Calculated properties

Formula & Symmetry & System & Theory & Result & lab value \\
\hline
SbSeCl & #12 & +1% biaxial strain in the (100) plane & rVV10 & theoretical smallest valence-to-conduction band gap at the same k-point 1.352 eV & - \\
Fr$_{6}$Se$_{2}$IBr & #187 & -2% biaxial strain in the (0001) plane & DD-r²SCANH & theoretical smallest valence-to-conduction band gap at the same k-point 3.470 eV & - \\
Fr$_{2}$NbOF$_{5}$ & #107 & -1.5% uniaxial strain along [100] & HSE06 hybrid DFT & theoretical smallest valence-to-conduction band gap at the same k-point 6.287 eV & - \\
SrMg$_{2}$O$_{3}$ & #71 & - & GW (G₀W₀@PBEsol) & theoretical smallest valence-to-conduction band gap at the same k-point 5.360 eV & - \\
Ca$_{2}$SnTe$_{3}$ & #71 & +1% uniaxial strain along [010] & MGGAC & theoretical smallest valence-to-conduction band gap at the same k-point 1.661 eV & - \\
ScSbO$_{4}$ & #65 & - & r²SCAN0 & theoretical smallest valence-to-conduction band gap at the same k-point 4.512 eV & - \\
SnHgS2 & P3m1 & - & GW (G₀W₀@HSE06) & theoretical smallest valence-to-conduction band gap at the same k-point 1.983 eV & - \\
2H-tungsten(IV) selenide & - & -1% uniaxial strain along [0001] & HSE06+D3(BJ) & theoretical smallest valence-to-conduction band gap at the same k-point 1.919 eV & unstrained WSe2 (P63/mmc): smallest direct gap = 1.62 eV (spectroscopic ellipsometry) \\
Ga2NAs & P-4m2 & +1.5% shear strain between [110] and [001] & HSE06 hybrid DFT & theoretical smallest valence-to-conduction band gap at the same k-point 0.569 eV; energy relative to the unstrained structure 0.912 meV/atom; shearing stress 1.192 GPa & - \\
Rb$_{3}$LaBr$_{6}$ & #12 & - & DD-RSH-CAM & theoretical smallest valence-to-conduction band gap at the same k-point 7.588 eV & - \\
Na$_{2}$Ga$_{2}$S$_{3}$Se & #5 & - & HISS & theoretical smallest valence-to-conduction band gap at the same k-point 4.128 eV; directionally averaged hole effective mass (harmonic mean) 0.644 m₀; isotropic shear modulus μ (Hill approximation) 15.09 GPa; Young's modulus (Voigt–Reuss–Hill average) 40.10 GPa; Poisson's ratio (Voigt–Reuss–Hill average) 0.328; longitudinal acoustic velocity (polycrystalline average) 4.309 km/s & - \\
AlBN$_{2}$ & #160 & +1.5% shear strain between [1-100] and [0001] & evGW0@r²SCAN & theoretical smallest valence-to-conduction band gap at the same k-point 5.478 eV & - \\